crystal	space group	theory	volume per atom [A^3/atom]	measured
NaZn4Sb3	P63/mmc, #194	DFT (r2SCAN)	24.8	volume 24.94 Å³/atom (295 K, diffraction)
SrAlF5	P212121, #19	DFT (r2SCAN)	12.2	SrAlF5 (P21/c): volume 12.76 Å³/atom (295 K, diffraction)
Rb2KIrBr6	Fm-3m, #225	r2SCAN+rVV10	33.2	-
ordered LaIn0.8Ga0.2	P4/mmm, #123	DFT (r2SCAN)	30.1	-
ScMn6Al6	Imm2	DFT (r2SCAN)	15.1	-
C16H13BrOS	Cc, #9	r2SCAN+rVV10	10.4	-
ScTe	P-6m2, #187	r2SCAN+rVV10	25.3	ScTe (P63/mmc): volume 24.71 Å³/atom (293 K, diffraction)
Au8Zn2Al	C2/m	DFT (r2SCAN)	16.9	-